When LiSbTe2 in R-3m (-2% biaxial strain in the (0001) plane) is calculated with PBE, the a is 4.255 Å, the lattice parameter c is 21.48 Å, the mass per unit volume is 5.678 g/cc, the average nearest-neighbor distance ⟨d$_{NN}$⟩ is 3.021 Å, the shortest Sb–neighbor distance in the first coordination shell is 3.078 Å and the maximum first-shell Sb–neighbour separation r$_{max}$ is 3.078 Å.

We ran PBEsol on CaLaSn$_6$ in P4/mmm, No. 123 (biaxially strained by -1% in the (110) plane) and found that its a is 4.708 Å, its lattice parameter c is 9.300 Å, its mass per unit volume is 7.180 g/cc, its average nearest-neighbor distance ⟨d$_{NN}$⟩ is 3.283 Å, its shortest Ca–neighbor distance in the first coordination shell is 3.277 Å and its maximum first-shell Ca–neighbour separation r$_{max}$ is 3.357 Å.

We ran PBE on ordered Hf$_{0.5}$Zr$_{0.5}$O$_2$ in P$\bar{4}$m2, No. 115 (uniaxially strained by +1.6% along [001]) and found that its a is 3.600 Å, its lattice parameter c is 5.339 Å, its mass per unit volume is 8.008 g/cc, its average nearest-neighbor distance ⟨d$_{NN}$⟩ is 2.066 Å, its shortest Hf–neighbor distance in the first coordination shell is 2.060 Å and its maximum first-shell Hf–neighbour separation r$_{max}$ is 2.060 Å.

When D023 HfAl$_3$ is calculated with r2SCAN, the a is 3.973 Å, the lattice parameter c is 17.05 Å, the mass per unit volume is 6.401 g/cc, the average nearest-neighbor distance ⟨d$_{NN}$⟩ is 2.810 Å, the shortest Al–neighbor distance in the first coordination shell is 2.809 Å and the maximum first-shell Al–neighbour separation r$_{max}$ is 2.983 Å. When it is measured, a = 3.988, c = 17.14 Å (powder X-ray diffraction) and the density is 6.31 g/cm³ (X-ray).

We ran PBE+U on BaMn3Ni4O12 in Im-3 and found that its a is 7.480 Å.

We ran r²SCAN+rVV10 on Al$_2$B$_4$N$_5$P in Cm, No. 8 and found that its a is 12.49 Å, its b is 2.723 Å, its lattice parameter c is 8.985 Å, its mass per unit volume is 2.687 g/cc, its average nearest-neighbor distance ⟨d$_{NN}$⟩ is 1.560 Å and its conventional-cell β is 126.7 degrees.

We ran PBEsol on a sheet of TiReS4 and found that its a is 3.157 Å, its b is 5.557 Å, its average nearest-neighbor distance ⟨d$_{NN}$⟩ is 2.373 Å, its height difference Δz between the highest and lowest atoms is 3.079 Å, its shortest Ti–neighbor distance in the first coordination shell is 2.379 Å and its maximum first-shell Ti–neighbour separation r$_{max}$ is 2.448 Å.

We ran PBEsol on cubic Li$_3$Bi and found that its a is 6.645 Å, its mass per unit volume is 5.201 g/cc and its average nearest-neighbor distance ⟨d$_{NN}$⟩ is 2.877 Å. Experimentally, it has a = 6.721 Å (cubic BiF3 type) and a density of 4.98 g/cm³ (cubic).

We ran PBEsol on MgZn$_2$O$_3$ in P6$_3$mc, No. 186 (uniaxially strained by +0.8% along [1$\bar{1}$00]) and found that its a is 3.273 Å, its lattice parameter c is 15.46 Å, its mass per unit volume is 4.729 g/cc, its average nearest-neighbor distance ⟨d$_{NN}$⟩ is 1.975 Å, its shortest Zn–neighbor distance in the first coordination shell is 1.978 Å and its maximum first-shell Zn–neighbour separation r$_{max}$ is 1.987 Å.

When NiWNb2Mo4 in P4/mmm (+1.5% biaxial strain in the (001) plane) is calculated with PBE, the a is 4.552 Å, the lattice parameter c is 6.215 Å, the mass per unit volume is 10.47 g/cc, the average nearest-neighbor distance ⟨d$_{NN}$⟩ is 2.754 Å, the shortest W–neighbor distance in the first coordination shell is 2.752 Å and the maximum first-shell W–neighbour separation r$_{max}$ is 2.752 Å.

We ran PBE on PbSnSSe in Pmm2, No. 25 and found that its a is 4.243 Å, its b is 6.025 Å, its lattice parameter c is 4.400 Å, its mass per unit volume is 6.451 g/cc, its average nearest-neighbor distance ⟨d$_{NN}$⟩ is 2.883 Å and its shortest S–neighbor distance in the first coordination shell is 2.753 Å.

We ran r2SCAN on HfW2TiO8 in Cmmm (-0.5% uniaxial strain along [001]) and found that its a is 6.700 Å, its b is 6.913 Å, its lattice parameter c is 5.872 Å, its mass per unit volume is 8.818 g/cc, its average nearest-neighbor distance ⟨d$_{NN}$⟩ is 1.991 Å and its shortest Hf–neighbor distance in the first coordination shell is 2.045 Å.

We ran rev-vdW-DF2 on MnCl2 in C2/m (+2.4% biaxial strain in the (001) plane) and found that its a is 6.457 Å, its b is 3.736 Å, its lattice parameter c is 6.087 Å, its mass per unit volume is 3.043 g/cc, its average nearest-neighbor distance ⟨d$_{NN}$⟩ is 2.542 Å and its shortest Cl–neighbor distance in the first coordination shell is 2.542 Å. Experimentally, unstrained MnCl2 (R-3m) has a density of 2.93 g/cm³.

We ran PBEsol on ordered Sn$_{0.3}$Si$_{0.7}$ in R3m, No. 160 (biaxially strained by -0.75% in the (0001) plane) and found that its a is 4.046 Å, its lattice parameter c is 50.30 Å, its mass per unit volume is 3.861 g/cc, its average nearest-neighbor distance ⟨d$_{NN}$⟩ is 2.449 Å, its shortest Sn–neighbor distance in the first coordination shell is 2.530 Å and its maximum first-shell Sn–neighbour separation r$_{max}$ is 2.597 Å.

When In$_3$NP$_2$ in P3m1, No. 156 is calculated with r2SCAN, the a is 3.963 Å, the lattice parameter c is 9.783 Å, the mass per unit volume is 5.246 g/cc and the average nearest-neighbor distance ⟨d$_{NN}$⟩ is 2.362 Å.

We ran PBE+U on V₃K₂RbO₈ in P3̄m1, trigonal and found that its a is 5.771 Å and its lattice parameter c is 7.666 Å.

We ran LDA on BaZn$_2$As$_2$ in Pnma, No. 62 (uniaxially strained by +1.5% along [100]) and found that its a is 9.880 Å, its b is 4.166 Å, its lattice parameter c is 10.62 Å, its mass per unit volume is 6.352 g/cc, its average nearest-neighbor distance ⟨d$_{NN}$⟩ is 2.617 Å and its shortest As–neighbor distance in the first coordination shell is 2.458 Å. In experiments on BaZn2As2 (Pnma), a = 10.01, b = 4.246, c = 10.91 Å (diffraction, on the paper's own axes).

We ran PBE on LuFe$_4$C$_4$ in P4$_2$/n, No. 86 and found that its a is 6.910 Å and its lattice parameter c is 3.583 Å.

When ordered Cd$_{0.5}$Hg$_{0.5}$Se in P$\bar{4}$m2, No. 115 (under an applied pressure of 2 GPa) is calculated with LDA, the a is 4.234 Å, the lattice parameter c is 5.963 Å, the mass per unit volume is 7.316 g/cc, the average nearest-neighbor distance ⟨d$_{NN}$⟩ is 2.584 Å, the shortest Cd–neighbor distance in the first coordination shell is 2.578 Å and the maximum first-shell Cd–neighbour separation r$_{max}$ is 2.578 Å.

We ran PBEsol on RuCo$_3$Si$_4$ in R3, No. 146 (biaxially strained by +2% in the (0001) plane) and found that its a is 6.445 Å, its lattice parameter c is 7.671 Å, its mass per unit volume is 7.045 g/cc, its average nearest-neighbor distance ⟨d$_{NN}$⟩ is 2.307 Å, its shortest Ru–neighbor distance in the first coordination shell is 2.344 Å and its maximum first-shell Ru–neighbour separation r$_{max}$ is 2.811 Å.

We ran PBEsol on CoPd$_2$Ni$_3$ in C2, No. 5 (uniaxially strained by -3% along [001]) and found that its a is 7.717 Å, its b is 4.543 Å, its lattice parameter c is 4.718 Å, its mass per unit volume is 10.42 g/cc, its average nearest-neighbor distance ⟨d$_{NN}$⟩ is 2.472 Å and its shortest Ni–neighbor distance in the first coordination shell is 2.448 Å.

We ran PBEsol on InGaAsSb in Pmm2, No. 25 and found that its a is 4.286 Å, its b is 4.330 Å, its lattice parameter c is 6.120 Å, its mass per unit volume is 5.573 g/cc, its average nearest-neighbor distance ⟨d$_{NN}$⟩ is 2.582 Å and its shortest In–neighbor distance in the first coordination shell is 2.646 Å.

When chalcopyrite CdGeP$_2$ is calculated with r2SCAN, the a is 5.761 Å, the lattice parameter c is 10.83 Å, the mass per unit volume is 4.564 g/cc, the average nearest-neighbor distance ⟨d$_{NN}$⟩ is 2.393 Å, the shortest Cd–neighbor distance in the first coordination shell is 2.566 Å and the maximum first-shell Cd–neighbour separation r$_{max}$ is 2.566 Å. Measurements on it find a = 5.74, c = 10.776 Å (chalcopyrite, 298 K) and a density of 4.48 g/cm³ (chalcopyrite).

When EuAs₂P₈ in Cmc2₁, orthorhombic is calculated with PBE+U, the a is 6.613 Å, the b is 12.69 Å and the lattice parameter c is 12.23 Å.